| formula | symmetry | case | theory | remark | result | experimental value |
|---|---|---|---|---|---|---|
| Ti3Pt2NiSi3 | P3m1 | - | WC | - | electron band mass 1.82 m₀ | - |
| Sn2MgO3 | Pmn21 | - | PBEsol | - | absorption edge at α = 10 μm⁻¹ 1.629 eV; reflectance at 589 nm 28.02 %; n at 589 nm 2.976; extinction coefficient κ (λ = 589 nm) 0.854; n at 193 nm 1.562; extinction coefficient κ (λ = 193 nm) 1.131 | - |
| ordered Cd0.5Mg0.5Se | Cmc21 | - | HSE06 | - | theoretical minimum direct band gap 1.508 eV | - |
| Ti3InN | Pm-3m | biaxial ε∥ = +2.4%, (111) plane | PBEsol+U | - | ΔE vs. the undeformed cell 0.328 meV atom⁻¹; mean in-plane normal stress in the tension-positive convention 2.166 GPa | - |
| NbSn4S8Se2 | C2/m | - | r2SCAN+D3(BJ) | - | average distance from the Nb site to its 6 nearest neighbors 2.535 angstrom | - |
| GaAlBAs3 | Cm | - | MS0 | - | E_form -0.3 eV atom⁻¹ | - |
| TiV2N | P4/nmm | - | PET-OMat-S (machine-learned potential) | - | frequency of the lowest Γ-point optical mode (negative values denote imaginary frequencies) 112.9 cm-1 | - |
| Zn4InPbSi2As8 | Amm2 | - | r2SCAN | - | density of states N(E) averaged over approximately EF ± 0.4 eV 0.298 states/eV per atom | - |
| TiMo7 | Cmmm | -2% biaxial strain in the (100) plane | LDA | - | density of states N(E) averaged over approximately EF ± 0.2 eV 0.705 states/eV per atom | - |
| CuBC4N4 | P-43m | (110) biaxial strain, ε∥ = +2%, ε⊥ = 0 | HSE06 | - | theoretical energy band gap 4.7 eV | - |
| chalcopyrite CuAlSe2 | I-42d | -0.5% uniaxial strain along [001] | r2SCAN0 | doubtful: the differences between the cells may be largely numerical noise or rounding | theoretical energy band gap 3.3 eV | unstrained CuAlSe2 (chalcopyrite, I-42d): band gap 2.71 eV |
| Sr2CN2F2 | P-3m1 | - | PBEsol | - | E_form -2.2 eV atom⁻¹ | - |
| MgSn2Se3 | C2/m | C2/m ordered phase | HSE06 | - | density 5.482 g/cm³; mean NN distance 2.831 angstrom; unit cell dimension a 7.191 angstrom; lattice constant b 12.37 angstrom; unit-cell edge length c 7.199 angstrom; β (conventional cell) 109.4 degrees | - |
| ordered Cd0.375Zn0.625Se0.5Te0.5 | R3m | - | HSE06 | - | theoretical energy band gap 0.9 eV | - |
| ilmenite-type CaSnO3 | - | biaxial ε∥ = -3%, (0001) plane | TPSSh | - | theoretical energy band gap 4.6 eV | unstrained CaSnO3 (R-3): band gap 4.4 eV (powder, optical absorption) |
| Ta7Cr | R-3m | - | r2SCAN | - | theoretical energy band gap 0.0 eV | - |
| cubic Mn3Ga | Fm-3m | +1% biaxial strain in the (111) plane | r2SCAN-L | - | density of states N(E) averaged over approximately EF ± 0.2 eV 0.651 states/eV per atom; mean carrier speed at the Fermi energy 2.183 10⁵ m/s; maximum site-projected spin moment 3.126 μB | unstrained Mn3Ga (I4/mmm): ordered moment 2 μB (powder, for Mn, neutron diffraction) |
| Au4InSb3 | Cmmm | +0.75% biaxial strain in the (010) plane | PBEsol | - | density of states N(E) averaged over approximately EF ± 0.2 eV 0.449 states/eV per atom; ΔE vs. the undeformed cell 1.601 meV atom⁻¹; mean in-plane normal stress in the tension-positive convention 1.461 GPa | - |
| NbMoCo4 | F-43m | - | MACE-MPA-0 (machine-learned potential) | - | frequency of the lowest Γ-point optical mode (negative values denote imaginary frequencies) 43.00 cm-1 | - |
| Na3VTe4 | R3m | - | BEEF-vdW | without LO-TO splitting | highest phonon wavenumber at q = 0 (without LO–TO splitting) 268 cm-1 | - |
| Pd6Ni2AuSn3 | C2/m | - | MACE-MPA-0 (machine-learned potential) | - | bulk modulus K 139 GPa | - |
| ordered Ti4Si0.5Ge0.5C2S | Imm2 | - | PBEsol | - | cell volume per atom 12 A^3/atom | - |
| ordered CaZr0.5Ti0.5O3 | P4/mmm | - | PBEsol | without LO-TO splitting | highest phonon wavenumber at q = 0 (without LO–TO splitting) 820 cm-1 | - |
| ordered Mg0.5Zn0.5S | Pm | - | HSE06 | - | cell volume per atom 21 A^3/atom | - |
| AuNi2Sn3 | P63/mmc | - | PBEsol | - | density of states N(E) averaged over approximately EF ± 0.4 eV 0.441 states/eV per atom | - |
| Ti2Co3Al | R-3m | - | BEEF-vdW | - | density of states N(E) averaged over approximately EF ± 0.2 eV 0.968 states/eV per atom; isotropic shear modulus μ (Hill approximation) 90.98 GPa; polycrystalline Young's modulus (Hill) 232.6 GPa; elastic modulus C11 322.8 GPa; elastic modulus C12 93.79 GPa; elastic modulus C13 109.6 GPa | - |
| ordered CrTa0.5Nb0.5C2 | Imma | Imma-ordered, unlike-pair fraction 62% | PBEsol | not the ground state | density of states N(E) averaged over approximately EF ± 0.4 eV 0.626 states/eV per atom; degree of spin polarisation around EF 35.23 %; isotropic shear modulus μ (Hill approximation) 179.1 GPa; polycrystalline Young's modulus (Hill) 440.6 GPa; Γ-point frequency of the computational cell's topmost phonon branch 821.8 cm-1; maximum site-projected spin moment 1.687 μB | - |
| Fr2PdF5 | P4/mmm | biaxial ε∥ = +1%, (001) plane | MS-B86bl | - | theoretical energy band gap 0.0 eV | - |
| C18H24N2O4 | P-1 | under 1 GPa | r2SCAN0 | - | theoretical minimum direct band gap 2.434 eV | - |
| CoNi3Ag2 | P3m1 | - | EAM (force field) | - | frequency of the lowest Γ-point optical mode (negative values denote imaginary frequencies) 44.85 cm-1 | - |
| Fe5Pt4Mn | P4/mmm | - | r2SCAN | - | cell volume per atom 14 A^3/atom | - |
| Ta4Mn3 | I4/mmm | fixed Ta4Mo3 cell | r2SCAN | - | mean NN distance 2.765 angstrom; average distance from the Mn site to its 8 nearest neighbors 2.769 angstrom | - |